DFT results

Calculations on SnPtS2Se2 (Pm) with rev-vdW-DF2 yield an average volume per atom of 22.3 Å³/atom. With DFT-r2SCAN, we obtain for ordered PdTe1.25Se0.75 (R3) an average volume per atom of 23.2 Å³/atom. Calculations on AlCu (Pmmn) with PET-OMat-S (machine-learned potential) yield an average volume per atom of 13.6 Å³/atom. Experimentally, AlCu (C2/m) has a volume of 14.03 Å³/atom (diffraction). Calculations on CdHgZn2S4 (Pm) with Stillinger-Weber (force field) yield an average volume per atom of 22.2 Å³/atom.